Zr3Si2GeN8 (C2) was studied in PBE, where its crystallographic density D_x equals 4.929 g/cc, its mean distance to the closest neighbouring atom equals 1.823 Å, its lattice parameter a equals 9.527 Å, its lattice parameter b equals 7.449 Å, its cell length c equals 6.721 Å and its cell angle beta (conventional cell) equals 133.4 °.

Within SevenNet-0 (machine-learned potential), the neutral As vacancy (next to 2 Al and 2 In) in In2AlAs3 (I-4m2) (30-atom cell, from the pure elements) is found to have a formation enthalpy of 2.2 eV.

YNbO4 (P2/c) was studied in PBEsol, where its theoretical widest gap in the density of states around E_F equals 3.402 eV and its theoretical electronic gap between occupied and empty levels equals 3.402 eV. In the lab, YNbO4 (C2/c) shows an optical gap of 4.1 eV (absorbance spectrum).

Cd2HgSTe2 (Imm2) was studied in PET-MAD-S 1.6+D3(BJ) (machine-learned potential), where its volume equals 31 Å^3/atom.

A neutral O vacancy in delafossite CuInO2 (R-3m) (28-atom cell) was studied in PBE+D3, where its theoretical widest gap in the density of states around E_F equals 1.041 eV and its theoretical electronic gap between occupied and empty levels equals 1.041 eV.

Within PBEsol, a substitutional W impurity at the Zr site in A15 Zr3Sn (1 in 24) is found to have a substitutional energy of 1.3 eV.

Within rVV10, a substitutional Li impurity (site 1 of 2) in graphite (C) (P63/mmc) (1 in 48) is found to have a lattice parameter a of 2.475 Å, a cell length c of 6.896 Å, an average nearest-neighbor distance at the 3-coordinate dopant site of 2.073 Å and a volume change per atom of 3.241 %.

Within r²SCAN, a neutral Sb antisite on the Ga site in InGaAsSb (R3m) (52-atom cell, from the pure elements) (remark: doubtful: it includes the strain energy of another functional's geometry) is found to have a formation enthalpy of 1.5 eV.

Within PBEsol, a neutral Sn vacancy in SnSi3Ge4 (R3m) (32-atom cell) (remark: doubtful) is found to have a near-Fermi-level density of states (DOS, window half-width ≈ 0.4 eV) of 0.207 states/eV per atom.

the (100) InBi surface (P4/nmm) (12.4 Å film) was studied in SevenNet-l3i5 (machine-learned potential), where its surface energy equals 0.3 J/m^2.

Within HSE06+D4, GaAlAsP (I212121) is found to have a theoretical energy band gap of 2.1 eV.

Within PW91+SOC, MoPt2-type VPt2 (remark: doubtful: it includes the strain energy of another functional's geometry) is found to have an E_form of -0.5 eV per atom. In the lab, it shows a formation enthalpy of -111.6 kJ/mol, or -0.3856 eV/atom (direct synthesis calorimetry at 1473 K).

the (010) In3PAsSb surface (Cm) (4.4 Å film) was studied in r²SCAN, where its mean distance to the closest neighbouring atom equals 2.569 Å, its z_max − z_min of the slab's atomic positions equals 3.289 Å and its minimum nearest-neighbour distance equals 2.491 Å.

Within PBEsol, BeZnCdTe3 (Cc) is found to have a static k value of 11.

Within PBE, La2Pd4AsP3 (Amm2) is found to have a near-Fermi-level density of states (DOS, window half-width ≈ 0.4 eV) of 0.311 states/eV per atom.

The (11-20) surface of Si2CGe (R3m) (3.4 Å film) was studied in PBE, where its mean distance to the closest neighbouring atom equals 1.938 Å, its z_max − z_min of the slab's atomic positions equals 2.944 Å and its minimum nearest-neighbour distance equals 1.778 Å.

The (001) surface of β-FeB (Pnma) (4.0 Å film) was studied in PBE, where its near-Fermi-level density of states (DOS, window half-width ≈ 0.2 eV) equals 0.388 states/eV per atom, its near-E_F spin polarization equals -37.98 % and its largest atomic spin magnetic moment equals 2.333 μ_B.

Within r²SCAN, zinc-blende InP (F-43m) is found to have a polycrystalline P-wave velocity of 4.952 km/s, a polycrystalline shear wave velocity of 2.727 km/s and a θ_D from elastic constants of 306.6 K. Experiment gives InP (F-43m) a longitudinal speed of sound of 4.99 km/s, a transverse speed of sound of 3.1 km/s and a Debye temperature of 425 K (quoted as acoustic-phonon Debye temperature, approximate).

Within WC, the (010) surface of SrCaNi4As4 (C2/m) (4.1 Å film) (remark: doubtful: it includes the strain energy of another functional's geometry) is found to have a surface energy of 1.1 J/m^2.

The neutral Li interstitial in InGaS3 (R32) (30-atom cell) was studied in PBE, where its largest displacement magnitude among host-lattice atoms equals 0.346 Å.

the (100) Ag2CuSn surface (Pmn21) (6.9 Å film) was studied in PBEsol (remark: doubtful), where its near-Fermi-level density of states (DOS, window half-width ≈ 0.2 eV) equals 0.322 states/eV per atom.

V2TaTiC4 (P2/c) was studied in r²SCAN, where its near-Fermi-level density of states (DOS, window half-width ≈ 0.4 eV) equals 0.410 states/eV per atom.

Within LDA, MoTe4Br (P-1) (remark: doubtful) is found to have a m_h* (harmonic average over directions) of 0.769 m0.

Within SevenNet-0 (machine-learned potential), CoCuAl2 (Pmc21) is found to have a wavenumber of the lowest-lying optical phonon at the Brillouin zone centre (negative if imaginary) of 92.25 cm-1.